First-principles data

Calculations on HfSTe (space group R3m) with PET-OMAD-S (machine-learned potential) yield a formation energy of -1.1 eV/atom.

With DFT-PBEsol, we obtain for Ga₂AlSb₃ (space group I4̄m2) a lattice constant a of 4.343 Å, a lattice constant c of 18.34 Å, a density of 5.105 g/cm³, a mean distance to the nearest neighbour of 2.653 Å, a shortest distance from Ga to its first shell of neighbours of 2.649 Å and a longest distance from Ga to its first shell of neighbours of 2.652 Å.

With WC, we obtain for Ta₂NbSi₆ (space group C222) a density of states at the Fermi level of 0.351 states/eV per atom.

With DFT-PBE, we obtain for GaB3As2Sb2 (space group P3m1) (+0.8% uniaxial strain along [0001]) a density of states within about 0.2 eV of the Fermi level of 0.045 states/eV per atom.

Calculations on NaCl-type calcium sulfide with PET-OMAD-S (machine-learned potential) yield a longitudinal speed of sound in a polycrystal of 6.554 km/s, a transverse speed of sound in a polycrystal of 3.870 km/s and an elastic Debye temperature of 453.2 K.

With optB88-vdW, we obtain for KTlTeCl6 (space group P42/mmc) (at 1.5 GPa) a calculated smallest direct gap of 2.307 eV.

Experimentally, unstrained TiSe2 (1T, normal state (1x1x1), P-3m1) has a band gap of 0.07 eV (300 K, earlier equilibrium experiments). With PBE+D3(BJ), we obtain for titanium diselenide (space group P3̄m1) (lattice fixed to that of TiS₂) a calculated band gap of 0.0 eV.

Calculations on Pd₂CoNi (space group P3m1) with EAM (force field) yield a lowest optical phonon at the zone centre (negative if imaginary) of 66.89 cm⁻¹.

Calculations on TaZrSi2 (space group R-3m) (+2% biaxial strain in the (0001) plane) with DFT-PBEsol yield a lattice constant a of 3.765 Å, a lattice constant c of 17.48 Å, a density of 7.624 g/cm³, a mean distance to the nearest neighbour of 2.593 Å, a shortest distance from Zr to its first shell of neighbours of 2.666 Å and a longest distance from Zr to its first shell of neighbours of 2.666 Å.

Calculations on Sr2ZrSnO6 (space group I4/m) with PBE0@PBE yield a calculated smallest direct gap of 6.475 eV.

With DFT-PBEsol, we obtain for molybdenum monocarbide (space group F4̄3m) a volume of 13 Å³/atom.

With TPSS, we obtain for KMgAs (space group P63mc) (remark: doubtful: it includes the strain energy of another functional's geometry) a formation energy of -0.5 eV/atom.

Measurements on La (P63/mmc) find a shear modulus of 15.2 GPa (polycrystal, 298 K) and a Young's modulus of 37.9 GPa. Calculations on dhcp La (space group P63/mmc) (started as P63/mmc) with DFT-PBEsol yield a density of states within about 0.2 eV of the Fermi level of 1.570 states/eV per atom, a shear modulus (Hill average) of 19.37 GPa, a Young's modulus (Hill average) of 46.80 GPa, an elastic constant C11 of 55.90 GPa, an elastic constant C12 of 16.51 GPa and an elastic constant C13 of 8.19 GPa.

Calculations on anti-K2NiF4-type Ca₄Sb₂O with PET-OMAD-S (machine-learned potential) (remark: without LO-TO splitting) yield a highest zone-center phonon of 346 cm-1.

With DFT-PBEsol, we obtain for Y₂ScAlO₆ (space group P4/mmm) a lattice constant a of 3.856 Å, a lattice constant c of 7.587 Å, a density of 5.090 g/cm³ and a mean distance to the nearest neighbour of 2.028 Å.

With PBE+U, we obtain for EuZn₃Sn₈ (space group I4₁/amd) a volume of 27 Å³/atom.

With DFT (LDA), we obtain for Mn₂InP₃ (space group P6̄m2) (at 9 GPa) a density of states within about 0.2 eV of the Fermi level of 0.815 states/eV per atom.

Calculations on TaNbN2 (space group P-6m2) with PET-MAD-S 1.6 (machine-learned potential) yield a lowest optical phonon at the zone centre (negative if imaginary) of 152.1 cm⁻¹.

Experimentally, unstrained SiO2 (phase not stated) has a band gap of 9.0 eV (300 K). With HSE06@PBE, we obtain for silica (space group P6₃22) (-1.2% biaxial strain parallel to (0001)) a calculated band gap of 7.3 eV.

With rSCAN, we obtain for ordered Zr₀.₂₅Ti₀.₇₅Si (space group Pm) (remark: doubtful: it includes the strain energy of another functional's geometry) a formation energy of -0.8 eV/atom.

Calculations on Zr₄CoIr₃Sb₄ (space group P4̄3m) with DFT-PBEsol (remark: doubtful) yield a static dielectric constant of 23.

Calculations on SnGe3HfSiN8 (space group Pm) with DFT-PBE yield an electron effective mass of 0.27 m_e.

Calculations on In₂Ga₃AlN₆ (space group Cm) (+2.4% biaxial strain parallel to (100)) with GFN1-xTB (tight binding) yield an energy relative to the unstrained cell of 6.942 meV/atom and a mean in-plane stress, positive in tension of 3.218 GPa.

Calculations on InGaAlN₃ (space group Cm) (+1.5% biaxial strain parallel to (001)) with DFT-PBEsol yield a hole mass (harmonic mean over directions) of 0.419 m_e, an energy relative to the unstrained cell of 4.782 meV/atom and a mean in-plane stress, positive in tension of 4.192 GPa.